According to DFT (PBEsol), 2H-CuAlO2 (-3% [0001] uniaxial strain) has a lowest zone-centre optic mode frequency (negative when imaginary) of 54.79 1/cm.

At the GFN1-xTB (tight binding) level, a sheet of PtSe2 (-1.5% biaxial strain in its plane) shows a lowest zone-centre optic mode frequency (negative when imaginary) of 144.7 1/cm.

At the PET-OMat-S (machine-learned potential) level, ordered Ge0.1Si0.9 (I-4) shows a lowest zone-centre optic mode frequency (negative when imaginary) of 153.8 1/cm.

According to PET-OMat-S+D3(BJ) (machine-learned potential), S (P3121) has a lowest zone-centre optic mode frequency (negative when imaginary) of 136.5 1/cm.

According to MACE-MPA-0+D3(BJ) (machine-learned potential), BiTeCl (P63mc) (+0.75% [0001] uniaxial strain) has a lowest zone-centre optic mode frequency (negative when imaginary) of 23.48 1/cm.

At the PET-OMat-S (machine-learned potential) level, FePd3 (P4/mmm) (remark: not the ground state) shows a lowest zone-centre optic mode frequency (negative when imaginary) of 96.68 1/cm.

At the PET-OMAD-S (machine-learned potential) level, Sr2CdInBi4 (I-4m2) shows a lowest zone-centre optic mode frequency (negative when imaginary) of 30.20 1/cm.

At the DFT (PBEsol) level, TaAs (I41md) (-3% (110) biaxial strain) shows a lowest zone-centre optic mode frequency (negative when imaginary) of 128.7 1/cm.

Measurements on unstrained SrTiO3 (Pm-3m) find a refractive index of 2.409 (single crystal, at 589 nm, Verneuil boule). Measurements on unstrained SrTiO3 (cubic perovskite, Pm-3m) find an electronic permittivity of 5.1 (single crystal, ellipsometry). At the DFT (PBE) level, SrTiO3 (Amm2) (+3% [001] uniaxial strain) shows a lowest zone-centre optic mode frequency (negative when imaginary) of 124.4 1/cm, an average high-frequency dielectric constant of 5.546 and a polarization-averaged long-wavelength refractive index of 2.355.

At the DFT (PBE) level, MgCdZn2O4 (Amm2) shows a lowest zone-centre optic mode frequency (negative when imaginary) of 54.57 1/cm.

According to MACE-MPA-0 (machine-learned potential), Sc4BN5 (R-3m) has a lowest zone-centre optic mode frequency (negative when imaginary) of -514.8 1/cm.

At the MACE-MPA-0 (machine-learned potential) level, ZrMo3N4 (P2/m) shows a lowest zone-centre optic mode frequency (negative when imaginary) of -106.8 1/cm.

According to PET-OMat-S (machine-learned potential), SiGe (P3m1) (+0.75% uniaxial strain along [0001]) has a lowest zone-centre optic mode frequency (negative when imaginary) of 47.24 1/cm.

At the PET-OMAD-S (machine-learned potential) level, PdSn (P63/mmc) shows a lowest zone-centre optic mode frequency (negative when imaginary) of 112.5 1/cm.

According to DFT (PBE), Au2Se3 (Fdd2) has a lowest zone-centre optic mode frequency (negative when imaginary) of 49.37 1/cm.

At the PET-OMat-S+D3(BJ) (machine-learned potential) level, HfSSe (P2/m) (+1% [001] uniaxial strain, lateral dimensions fixed) shows a lowest zone-centre optic mode frequency (negative when imaginary) of 60.27 1/cm.

At the r2SCAN meta-GGA level, AlSb (F-43m) (-2.4% (001) biaxial strain) shows a lowest zone-centre optic mode frequency (negative when imaginary) of 322.7 1/cm.

According to PET-MAD-S 1.6 (machine-learned potential), CdZn3S4 (P3m1) has a lowest zone-centre optic mode frequency (negative when imaginary) of 38.50 1/cm.

At the DFT (PBEsol) level, Co2HfSi2 (I4/mmm) shows a lowest zone-centre optic mode frequency (negative when imaginary) of 142.9 1/cm.

According to PET-MAD-S 1.6 (machine-learned potential), BaClI (F-43m) has a lowest zone-centre optic mode frequency (negative when imaginary) of 88.42 1/cm.

At the DFT (PBE) level, Ga2PSb (P-4m2) (on the lattice of In2PSb) shows a lowest zone-centre optic mode frequency (negative when imaginary) of 72.86 1/cm.

At the MACE-MPA-0 (machine-learned potential) level, Co2PdSi6 (Immm) shows a lowest zone-centre optic mode frequency (negative when imaginary) of 88.75 1/cm.

According to Stillinger-Weber (force field), Cd2Zn2S3Se (Pmm2) has a lowest zone-centre optic mode frequency (negative when imaginary) of 71.09 1/cm.

According to MACE-MPA-0 (machine-learned potential), Ba2ZrPbO6 (P4/mmm) has a lowest zone-centre optic mode frequency (negative when imaginary) of -60.52 1/cm.

According to DFT (PBEsol), In4PAs3 (Amm2) has a lowest zone-centre optic mode frequency (negative when imaginary) of 42.15 1/cm.

At the PET-MAD-S 1.6+D3(BJ) (machine-learned potential) level, InS (C2/m) shows a lowest zone-centre optic mode frequency (negative when imaginary) of 56.02 1/cm.

According to DFT (PBEsol), Pb3In2O6 (I4/mmm) has a lowest zone-centre optic mode frequency (negative when imaginary) of -143.9 1/cm.

At the revPBE level, C15 MgZn2 shows a lowest zone-centre optic mode frequency (negative when imaginary) of 70.19 1/cm.

According to DFT (PBE), Ru4Ge3C (R3) has a lowest zone-centre optic mode frequency (negative when imaginary) of 117.9 1/cm.

According to DFT (PBEsol), ordered Zn0.5Hg0.5S (P3m1) has a lowest zone-centre optic mode frequency (negative when imaginary) of 39.72 1/cm.

At the DFT (PBEsol) level, Li2SrCdSb2 (Pmc21) shows a lowest zone-centre optic mode frequency (negative when imaginary) of 33.07 1/cm.

According to DFT (PBEsol), tetragonal CsO2 (-3.6% (001) biaxial strain, out-of-plane dimension fixed) has a lowest zone-centre optic mode frequency (negative when imaginary) of 162.2 1/cm.